First-principles data

## Be₂MnP₂ [Pnnm]
r²SCAN results
volume: 14 Å³ per atom

## AlGaO₃ [R3c]
r²SCAN results
volume: 9 Å³ per atom

## Ta5S2 [I4/mmm]
r²SCAN results
volume: 17 Å³ per atom

## YBaB₁₂ [P4/mmm]
r2SCAN+rVV10 results
volume: 10 Å³ per atom

## Bi₂SiO₄S [Pca2₁]
HSE06 results
volume: 17 Å³ per atom

## RbFrS [Pnma]
rev-vdW-DF2 results
volume: 38 Å³ per atom

## Ti3Al7Si2 [Immm]
r²SCAN results
volume: 15 Å³ per atom

## Pt₃SmGe [P4/nmm]
r²SCAN results
volume: 19 Å³ per atom

## CuLaGe₃ [P2/m]
r²SCAN results
volume: 20 Å³ per atom

## Hf [Amm2]
r²SCAN results
volume: 23 Å³ per atom
observed: Hf (P63/mmc): volume = 22.38 Å³/atom (diffraction)

## Cd₃MgCa₈As₄Te₆ [Pm]
r2SCAN+rVV10 results
volume: 28 Å³ per atom

## Hf8Si7Se9 [P-4m2]
r2SCAN+rVV10 results
volume: 18 Å³ per atom

## Ru₂PrSi₂ [I4/mmm]
r²SCAN results
volume: 18 Å³ per atom

## Li2ZnGaAlS5 [C2]
HSEsol results
volume: 19 Å³ per atom

## Al₇MnTa₄ [R3̄m]
r²SCAN results
volume: 15 Å³ per atom

## V₃O₇ [I2₁2₁2₁]
r2SCAN+U results
volume: 17 Å³ per atom